We ran r2SCAN+rVV10 on trigonal Rb3K3Sn2O3I4 in P-3m1, no. 164 and found that its volume per atom is 31.4 Å3/atom.

When monoclinic V3Ni6Al in P2_1/m, no. 11 is calculated with DFT (r2SCAN), the volume per atom is 11.4 Å3/atom.

When tetragonal KNaSi2 in I4_1/acd, no. 142 is calculated with DFT (r2SCAN), the volume per atom is 26.5 Å3/atom.

When tetragonal Y3Si6N10F in P4bm, no. 100 (spin-paired calculation) is calculated with DFT (r2SCAN), the volume per atom is 11.5 Å3/atom.

When cubic BiAuTe in P2_13, no. 198 is calculated with DFT (r2SCAN), the volume per atom is 28.2 Å3/atom.

When rhombohedral W2Re5Fe6 in R-3m, no. 166 is calculated with DFT (r2SCAN), the volume per atom is 13.2 Å3/atom.

We ran DFT (r2SCAN) on monoclinic CaY6ThC10 in P2/m, no. 10 and found that its volume per atom is 16.4 Å3/atom.

We ran r2SCAN+D4 on Pr7O8Te2 in P-4m2 and found that its volume per atom is 21.1 Å3/atom.

We ran DFT (r2SCAN) on orthorhombic NbGeB in Cmcm, no. 63 and found that its volume per atom is 12.6 Å3/atom.

We ran r2SCAN+rVV10 on Be2SiS4 in I-4 and found that its volume per atom is 16.7 Å3/atom.

We ran DFT (r2SCAN) on orthorhombic Ta5CN4 in Amm2, no. 38 and found that its volume per atom is 10.9 Å3/atom.

We ran hybrid DFT (HSE06) on orthorhombic K2CuSb in Cmcm, no. 63 and found that its volume per atom is 33.2 Å3/atom.

We ran hybrid DFT (HSE06) on orthorhombic NaTaO3 in Pnma, no. 62 and found that its volume per atom is 11.8 Å3/atom. In experiments on it, the volume is 11.74 Å³/atom (diffraction).

We ran DFT (r2SCAN) on tetragonal Mn3Ir3Pd2 in P4mm, no. 99 and found that its volume per atom is 14.1 Å3/atom.

We ran hybrid DFT (HSE06) on orthorhombic Zn10Pd3O16 in Pmmm, no. 47 and found that its volume per atom is 10.8 Å3/atom.

When alpha-Cs2MoO4 in Pnma is calculated with r2SCAN+rVV10, the volume per atom is 22.3 Å3/atom. In the lab, Cs2MoO4 (Pnma) shows a volume of 23.15 Å³/atom (diffraction).